Calculated properties

* TiTa6Nb2 (P-3m1): HSE06 calculated band-gap energy 0.00 eV
* Hf6NiSe2 (P31m), neutral Ni interstitial, 27-atom cell: r2SCAN+rVV10 DOS within ~0.4 eV of E_F 0.599 states/eV per atom
* HfSc2Pt2Ag3 (Amm2, orthorhombic): HSE06 atomic volume 19.1 A^3/atom
* Cd2SnPbP4 (I-4): HSE06 atomic volume 26.2 A^3/atom
* delafossite CuGaO2(10-10) surface (R-3m, rhombohedral), 6.9 Å thick film: HISS+SOC calculated band-gap energy 0.00 eV; vs measured: bulk CuGaO2 (R-3m): band gap 2.55 eV (powder, optical absorption)
* CaTiN2(100) surface (Pmmn, orthorhombic), 7.2 Å thick film: r2SCAN calculated min. direct gap 2.128 eV
* InGa3As4 (P3m1, trigonal), substitutional silicon impurity at the indium site, 1 of 4 replaced: BEEF-vdW (remark: doubtful: it includes the strain energy of another functional's geometry) energy of substitution 0.73 eV
* Ti7Nb3(110) surface (C2/m, monoclinic), 13.0 Å thick film: BEEF-vdW work function 3.96 eV
* BaLa2O4 (Fd-3m), Hf substituting for La, 1 in 8: vdW-DF (remark: doubtful) net spin magnetic moment per cell 0.001 μ_B, maximum local spin moment 0.000 μ_B
* rock salt NbC (Fm-3m, cubic), substitutional tungsten impurity at the niobium site, 1 of 16 replaced: HSE06 DOS within ~0.4 eV of E_F 0.287 states/eV per atom
* NbPdSi(10-10) surface (P-62m, hexagonal), 3.7 Å thick film: mBEEF DOS within ~0.2 eV of E_F 0.601 states/eV per atom
* WAl(110) surface (P4/nmm, tetragonal), 11.5 Å thick film: HSE06 (remark: doubtful: it includes the strain energy of another functional's geometry) surface energy per unit area 2.16 J/m^2
* Ta2WAl (P4/mmm), (110) surface, 4.7 Å film: r2SCAN work function 4.94 eV
* Y2Pt4InAl (P-3m1), (10-10) surface, 3.8 Å film: HSE06 calculated band-gap energy 0.00 eV
* Nb2WMo6(110) surface (C2/m, monoclinic), 8.4 Å thick film: BEEF-vdW calculated band-gap energy 0.00 eV
* Heusler MnCo2Si (Fm-3m), Sb substituting for Si, 1 in 8: LDA DOS within ~0.4 eV of E_F 0.568 states/eV per atom, spin polarization near the Fermi level 6.28 %, maximum local spin moment 2.919 μ_B
* A15 Nb3Al (Pm-3n, cubic), substitutional gold impurity at the aluminum site, 1 of 8 replaced: WC DOS within ~0.4 eV of E_F 1.205 states/eV per atom
* SrMg2Ag4, thin film exposing the (100) face, ca. 11 Å thick, in the ordered crystal's own setting, outermost Ag sites occupied by Zn: LDA DOS within ~0.2 eV of E_F 0.352 states/eV per atom
* Y3InS (Cmcm, orthorhombic): HSE06 (remark: doubtful: it includes the strain energy of another functional's geometry) E_form -1.23 eV per atom
* In2Ga6Se7S (Cm, monoclinic): HSE06+D3 average spacing between neighboring layers 8.302 Å
* Nb2Ti3C5(110) surface (C2/m, monoclinic), 8.7 Å thick film: HSE06 DOS within ~0.2 eV of E_F 0.260 states/eV per atom
* La3Rh2PtSn3(10-10) surface (P-62m, hexagonal), 6.5 Å thick film: vdW-DF2 work function 3.07 eV
* Ba2AuSe (Cmcm), (100) surface, 11.3 Å film: r2SCAN+D3(BJ)+SOC work function 2.39 eV
* Hf2RhAu3 (P4mm): HISS calculated band-gap energy 0.00 eV
* Y4BiTe3 (I4/mmm, tetragonal): MACE-MPA-0 (machine-learned potential) incompressibility 56 GPa
* PbTi2O5(100) surface (Pmmn, orthorhombic), 9.3 Å thick film: HSE06 surface energy per unit area 0.72 J/m^2
* RuPtNi2Al4 (P4/mmm, tetragonal): SOGGA DOS within ~0.4 eV of E_F 0.386 states/eV per atom
* La2Pd2Cu (Immm, orthorhombic), neutral lanthanum-site vacancy, 40-site supercell: HISS DOS within ~0.4 eV of E_F 0.564 states/eV per atom
* Sc3GaO (P6_3/mmc, hexagonal), neutral scandium-site vacancy, 30-atom cell, μ_i = μ_i(pure element): HSE06 (remark: doubtful: it includes the strain energy of another functional's geometry) formation energy E_f 0.84 eV
* WGeSi (I4mm, tetragonal), neutral tungsten-site vacancy (next to 5 Ge and 5 Si), 36-site supercell: PBEsol (remark: doubtful: it relaxed to a cell whose proportions differ from the given one's by over 8%) DOS within ~0.4 eV of E_F 0.234 states/eV per atom
* MgAgCu (P4/nmm, tetragonal): r2SCAN E_form -0.07 eV per atom
* CaAlAsO(11-20) surface (P6_3mc, hexagonal), 3.9 Å thick film: LDA (remark: doubtful: it includes the strain energy of another functional's geometry) surface energy per unit area 0.86 J/m^2